DFT results

- Co4NiCu in R3, Al substituting for Co (next to 6 Co, 3 Cu and 3 Ni), 1 in 16: r2SCAN density of states N(E) averaged over approximately E_F ± 0.4 eV 0.797 states/eV per atom, spin polarization near the Fermi level -64.40 %, largest single-site spin moment (m_max) 1.942 Bohr magnetons
- Sr2Ca2Mg in I4/mmm, (110) surface, 5.9 Å film: r2SCAN density of states N(E) averaged over approximately E_F ± 0.2 eV 1.080 states/eV per atom
- Co2Cu5 in C2/m: PBEsol+DMFT calculated band gap 0.00 eV
- HfTiAuN in Cmcm: PBEsol formation energy from the elements -1.36 eV atom⁻¹
- Ba2Se3 (010) surface in P-1, t_film = 19.6 Å: HSE06 surface energy σ 0.39 J/m^2
- CoAuCuSn3 in P-3m1, Pd substituting for Cu, 1 in 6: r2SCAN density of states N(E) averaged over approximately E_F ± 0.4 eV 0.495 states/eV per atom
- CaH4SeO6 in C2/c, neutral missing oxygen atom (next to 1 Se), 24-atom simulation cell, with respect to the elemental phases: PBEsol formation energy E_f 1.08 eV
- In12GaSn3 in P4/mmm, neutral tin on the indium site (site 5 of 5), 32-atom simulation cell, with respect to the elemental phases: r2SCAN formation energy E_f 0.20 eV
- B2 cobalt aluminide in Pm-3m, substitutional lithium impurity at the aluminum site, sublattice concentration 1/16: PBEsol density of states N(E) averaged over approximately E_F ± 0.4 eV 0.386 states/eV per atom
- Nb4N5 in I4/m: PBEsol volume 11.0 A^3/atom; vs experiment: volume = 11.28 Å³/atom (diffraction)
- AgGaP2Se6 in P-31c, 2D form, 2 layers thick: HSE06+D3 energy of cleavage 0.22 J/m^2
- VTaO4 in P2_1/c: GAM total magnetic moment per atom 0.33 μB/atom
- La6SnP2Se3 in P-1, neutral missing phosphorus atom, 36-atom simulation cell, with respect to the elemental phases: MACE-MPA-0 (machine-learned potential) formation energy E_f 3.98 eV
- AgCd2GaSe4 in Cm, neutral Ag vacancy, 32-atom cell: HSE06 (remark: doubtful: the run may have ended in a false, metastable or unconverged electronic or spin state) calculated maximum gap around the Fermi energy 0.805 eV, calculated ε(lowest unoccupied) − ε(highest occupied) 0.000 eV; vs experiment: undoped AgCd2GaSe4 (phase not stated): band gap = 1.7 eV (293 K, approximate value)
- Pt2CuAl in P4/mmm, substitutional cadmium impurity at the copper site, sublattice concentration 1/8: r2SCAN unit-cell edge length a 3.982 Å, unit cell dimension c 3.532 Å, mean distance between the dopant and its 12 nearest neighbours 2.781 Å, lattice volume change on a per-atom basis 1.825 %
- Sc2Pd2Sn (100) surface in P4/mbm, t_film = 7.5 Å: r2SCAN+SOC E_vac − E_F 3.57 eV
- CaAu10Cu2 in P-1, neutral N interstitial, 26-atom cell: PBEsol density of states N(E) averaged over approximately E_F ± 0.4 eV 0.310 states/eV per atom
- A-site-ordered perovskite YMn3Al4O12, substitutional zinc impurity at the manganese site, sublattice concentration 1/6: PBEsol+DMFT (remark: not the ground state) largest paramagnetic-state d-shell local moment at long times 3.971 Bohr magnetons, largest instantaneous d-shell magnetic moment 4.053 Bohr magnetons
- Mo2TiSe3Te3 in Cm: r2SCAN+rVV10 unit-cell edge length a 14.44 Å, b 3.482 Å, unit cell dimension c 9.123 Å, density ρ 6.649 g/cm³, mean nearest-neighbor separation 2.565 Å, conventional unit cell angle β 110.6 °
- SrAg2GeSi in I4mm: HSE06 calculated band gap 0.00 eV
- HfZr3O8 in Cm, neutral missing zirconium atom (site 1 of 3), 36 atoms/cell: LDA total spin magnetic moment of the cell 2 Bohr magnetons, largest single-site spin moment (m_max) 0.533 Bohr magnetons
- HfSSe in P3m1, neutral missing hafnium atom (site 5 of 5), 45 atoms/cell: HSE06@PBE calculated maximum gap around the Fermi energy 1.087 eV, calculated ε(lowest unoccupied) − ε(highest occupied) 1.087 eV
- PZO (PbZrO3) in Imma, neutral missing oxygen atom (site 1 of 2), 30 atoms/cell: HSE06 mean outward relaxation of the nearest neighbours around the defect 0.021 Å, maximum host-atom displacement 0.699 Å
- SrZnCl4 (001) surface in I4_1/a, t_film = 14.3 Å: PBEsol ionisation energy 7.56 eV